{"formula": "NbSi", "sg": "Cmmm", "xc": "r²SCAN", "isotropic aggregate V_S [km/s]": 3.644, "elastic Debye temperature θ_D [K]": 483.5}
{"formula": "AuSe", "sg": "P63mc", "xc": "PBE+D3(BJ)", "mass density [g/cm³]": 9.130, "nearest-neighbor distance averaged over all atoms [Å]": 2.503, "a-axis lattice constant [Å]": 4.022, "lattice constant c [Å]": 7.164, "shortest interatomic distance involving Au [Å]": 2.503}
{"formula": "CuNbO3", "sg": "R-3c", "case": "-2.4% uniaxial deformation along [1-100]", "xc": "LDA", "volume per atom [Å³/atom]": 10.6, "expt.": "unstrained CuNbO3 (C2/m): volume 13.54 Å³/atom (diffraction)"}
{"formula": "Co2B", "sg": "I4/mcm", "case": "+1.5% biaxial strain in the (001) plane", "xc": "PBE", "remark": "doubtful", "magnetic moment per atom [μB per atom]": 0.68, "expt.": "unstrained Co2B (I4/mcm): saturation moment per atom 0.507 μB (printed per 3d atom)"}
{"formula": "MoTe2", "sg": "Pa-3", "case": "pressurized to 1.5 GPa", "xc": "LDA", "magnetic moment per atom [μB per atom]": 0.56}
{"formula": "Sb2Se2Te", "case": "sheet, +4.5% biaxial strain in its plane", "xc": "PET-OMAD-S (machine-learned potential)", "strain energy E_s [meV per atom]": 21.86, "mean in-plane stress (σ_xx + σ_yy)/2 (negative in compression) [N/m]": 2.501}
{"formula": "Ru2Co2NiSi10", "sg": "Cm", "case": "biaxially strained by +2% in the (001) plane", "xc": "PBEsol", "longest center-to-vertex distance in the Co coordination polyhedron [Å]": 2.367, "out-of-plane strain normal to (001) [%]": -2.836}
{"formula": "Li2TaNbO6", "sg": "R-3", "case": "biaxially strained by +1% in the (10-10) plane", "xc": "MACE-MPA-0 (machine-learned potential)", "volume per atom [Å³/atom]": 11.2}
{"formula": "Mg3CTe", "sg": "Pm-3m", "case": "biaxially strained by -1.6% in the (001) plane", "xc": "PBEsol+D3(BJ)", "volume per atom [Å³/atom]": 17.0}
{"formula": "Hf3ZrO8", "sg": "I-42m", "xc": "PBEsol", "mass density [g/cm³]": 9.610, "nearest-neighbor distance averaged over all atoms [Å]": 2.059, "a-axis lattice constant [Å]": 5.036, "lattice constant c [Å]": 10.29, "⟨d⟩ from the Zr site to its 4 NNs [Å]": 2.076}
{"formula": "LuFe6Ge3Si3", "sg": "P-6m2", "case": "+2.4% uniaxial deformation along [0001]", "xc": "vdW-DF-C09", "calculated bandgap energy [eV]": 0.00}
{"formula": "CoNi2CuAl4", "sg": "Pmmm", "xc": "PET-OMat-S (machine-learned potential)", "formation energy from the elements [eV/atom]": -0.53}
{"formula": "CdZn3O4", "sg": "P4/mmm", "xc": "MACE-MPA-0 (machine-learned potential)", "B_0 [GPa]": 154}
{"formula": "MgZn2O3", "sg": "I-4m2", "case": "biaxially strained by -1.2% in the (001) plane", "xc": "rigid-ion Morse (force field)", "strain energy E_s [meV per atom]": 0.834, "average in-plane stress (tensile positive) [GPa]": -0.971}
{"formula": "WMo3S8", "case": "2D form, uniaxial ε = +4.5% along the shortest lattice translation", "xc": "PBE", "EA [eV]": 4.47}
{"formula": "CrCdTe2", "sg": "R3m", "xc": "BLYP", "volume per atom [Å³/atom]": 35.7}